Ge2S3H2 in R-3, at 3 GPa
functional: rev-vdW-DF2
calculated VBM–CBM gap: 1.62 eV

AcCuTeO6 in P312
functional: PBEsol+SOC
calculated VBM–CBM gap: 0.32 eV

Pd7Cd in Fm-3m, +1.2% (110) biaxial strain
functional: HISS
calculated VBM–CBM gap: 0.00 eV

IrPt4Ni3 in I4/mmm
functional: DFT (PBEsol)
calculated VBM–CBM gap: 0.00 eV

V2InO6 in C2/m
functional: hybrid DFT (HSE06)
calculated VBM–CBM gap: 0.00 eV

In3GaNAs3 in R3m, P = 4 GPa
functional: hybrid DFT (HSE06)
calculated VBM–CBM gap: 0.00 eV

Hf5Ta in P-62m
functional: HSE12s+SOC
calculated VBM–CBM gap: 0.00 eV

cubic ScPb2TaO6, P = 6 GPa
functional: hybrid DFT (HSE06)
calculated VBM–CBM gap: 3.66 eV

Ti3Mo4 in I4/mmm, -0.8% (001) biaxial strain
functional: DFT (PBEsol)
calculated VBM–CBM gap: 0.00 eV

Ca4Zn2Al in R-3m
functional: hybrid DFT (HSE06)
calculated VBM–CBM gap: 0.00 eV

Co5Ni3 in Cmmm, +1.5% uniaxial strain along [100]
functional: SCAN+rVV10
calculated VBM–CBM gap: 0.00 eV

CS2 in Pa-3, P = 2 GPa
functional: OFR2
calculated VBM–CBM gap: 3.05 eV

Sr4PBr5 in C2/m
functional: DD-r²SCANH
calculated VBM–CBM gap: 3.86 eV

Pt8SeS7 in P1, uniaxial [010] strain of +0.8%
functional: hybrid DFT (HSE06)
calculated VBM–CBM gap: 1.21 eV

InSnSb in F-43m
functional: hybrid DFT (HSE06)
calculated VBM–CBM gap: 0.00 eV

Ca2Ir4InGe3 in P-4m2, uniaxial [001] strain of -2.4%
functional: hybrid DFT (HSE06)
calculated VBM–CBM gap: 0.00 eV

Sn9Ge3Si8 in C2, +2% uniaxial strain along [001]
functional: BEEF-vdW
calculated VBM–CBM gap: 0.00 eV

Li3MgRu4Zn4 in Cm
functional: DFT (PBEsol)
calculated VBM–CBM gap: 0.00 eV

Ti3RuCoCu in P4mm
functional: PBEsol+DMFT
calculated VBM–CBM gap: 0.00 eV

SrCaZnS3 in Cmcm
functional: hybrid DFT (HSE06)
calculated VBM–CBM gap: 3.47 eV

RbIBr in Cm
functional: HISS
calculated VBM–CBM gap: 2.11 eV

AuCrS2 in P2/c
functional: DFT-LDA
remark: not the ground state
calculated VBM–CBM gap: 0.00 eV

CuInGe2O6 in R3, in the unit cell of CuInSn2O6
functional: DFT (r2SCAN)
calculated VBM–CBM gap: 0.00 eV

LaPd2Al2 in P4/nmm
functional: hybrid DFT (HSE06)
calculated VBM–CBM gap: 0.00 eV

YNiAu4 in F-43m, on the lattice of YPdAu4
functional: hybrid DFT (HSE06)
calculated VBM–CBM gap: 0.00 eV

Cs2AgAuS2 in Ama2
functional: HISS+SOC
calculated VBM–CBM gap: 1.24 eV

Sn8GePb7 in P-4
functional: MS1
calculated VBM–CBM gap: 0.00 eV

CsAuBr2I in I4/mmm
functional: DFT (r2SCAN)
remark: doubtful
calculated VBM–CBM gap: 0.89 eV

RuGe in C2/m, uniaxial [001] strain of -1%
functional: DFT (PBEsol)
calculated VBM–CBM gap: 0.00 eV
expt.: unstrained RuGe (B20 cubic, P213): band gap 0.15 eV (ceramic, electrical resistivity)

Rn in P6_3/mmc
functional: DD-r²SCANH
calculated VBM–CBM gap: 8.27 eV

LaSF in P4/nmm
functional: hybrid DFT (HSE06)
calculated VBM–CBM gap: 2.32 eV
expt.: optical gap 3.0 eV (tetragonal, PbFCl type, diffuse reflectance)

CuSO4 in I-4, in the unit cell of AgSO4
functional: evGW0@r²SCAN
remark: doubtful: the cells may be in different spin or electronic states, so their differences needn't come from the stated change
calculated VBM–CBM gap: 4.70 eV